Computed values

[DFT (r2SCAN)] Ti6Ni17Ge4Si3 (I4mm, no. 107): elastic shear modulus = 91 GPa, Young's modulus of elasticity = 238 GPa
[DFT (r2SCAN)] Ti2BC (Cmcm, no. 63), Cu in dilute solid solution: Cu solution energy E_sol = 1.69 eV, enthalpy of solution of Cu at saturation = 1.79 eV, ΔV per Cu atom = 7.8 Å^3, change in heat of solution ΔH_sol on going from the elemental reference to saturation = 0.10 eV
[hybrid DFT (HSE06)] tetragonal beta-bismuth(III) oxide: volume = 17.7 Å³/atom [experiment: volume = 16.88 Å³/atom (diffraction)]
[DFT (r2SCAN)] PbTi15O32 (P-4m2, no. 115): elastic shear modulus = 55 GPa, Young's modulus of elasticity = 150 GPa
[r2SCAN, against HSE06's band edges] La4Mg3O9 (Cmc21, no. 36), Ca atom occupying a La lattice site: dopant acceptor ionisation energy from the valence-band edge = 0.96 eV, deepest defect level measured from the nearest band edge = 0.96 eV
[DFT (r2SCAN)] VRu2Ir2 (C2/c, no. 15): elastic shear modulus = 177 GPa, Young's modulus of elasticity = 451 GPa
[r2SCAN+rVV10] IrPS(210) surface (P213, no. 198): γ_surf = 2.40 J/m²
[DFT (r2SCAN)] RhIr (P-6m2, no. 187), no spin: volume = 14.0 Å³/atom
[DFT (r2SCAN)] InAlCl4 (Pnma, no. 62): magnetic moment = 0.00 μB per atom
[DFT (r2SCAN)] silver subfluoride (Ag2F): calculated band gap = 0.00 eV [experiment: band gap = 0 eV (a metal, no gap)]
[DFT (r2SCAN)] Ti2Mo4CoAl(01-12) surface (R-3m, no. 166): γ_surf = 2.77 J/m²
[hybrid DFT (HSE06)] CoAl3O6 (Ia-3): magnetic moment = 0.00 μB per atom
[DFT (r2SCAN)] Zr4Al2C5 (P-3m1): volume = 12.6 Å³/atom
[DFT (r2SCAN)] Na2Pt2CuAg (C2/m, no. 12): K0 = 94 GPa
[RPBE] V4C3S2 (P-3m1, no. 164), compare: mixture: volume V from the Hammer–Hansen–Nørskov functional (RPBE) = 13.50 Å³/atom, RPBE formation energy = -0.540 eV atom⁻¹
[r2SCAN+rVV10] Ti2HgCdB3 (P-3m1): crystallographic density Dx = 8.28 g cm⁻³, ΔE vs. competing phases = 36 meV per atom, cohesive energy = 5.12 eV atom⁻¹, DOS at the Fermi level = 0.28 per eV per atom
[r2SCAN+rVV10] RbSr6N12 (I4/mmm, no. 139): Wulff-averaged surface energy = 0.35 J/m², relative area of the most exposed facet family in the Wulff construction = 53 %, equilibrium crystal shape (ECS) flatness = 2.26, crystal elongation from the Wulff construction = 1, formation energy of a 5 nm nanoparticle = -0.589 eV atom⁻¹
[hybrid DFT (HSE06)] Cd6SnO8 (Fm-3m, no. 225): magnetic moment = 0.00 μB per atom
[r2SCAN+rVV10] K2Y4C6Te5 (P-3m1, no. 164): ΔEf = -0.96 eV atom⁻¹
[r2SCAN+rVV10] LaIrSe3 (Pnma, no. 62): crystallographic density Dx = 8.52 g cm⁻³, cohesive energy = 5.31 eV atom⁻¹
[DFT (r2SCAN)] Sr4Ca2Hf3O10S2 (P21/c, no. 14): elastic shear modulus = 64 GPa, Young's modulus of elasticity = 161 GPa
[DFT (r2SCAN)] LiIrPd3CdZn2 (Cmme, no. 67): elastic shear modulus = 57 GPa, Young's modulus of elasticity = 152 GPa
[DFT (r2SCAN)] La4CuGaAs2F2 (C2/m, no. 12): volume = 23.6 Å³/atom
[r2SCAN+rVV10] Ag2InGaSe2S2 (C2): volume = 24.2 Å³/atom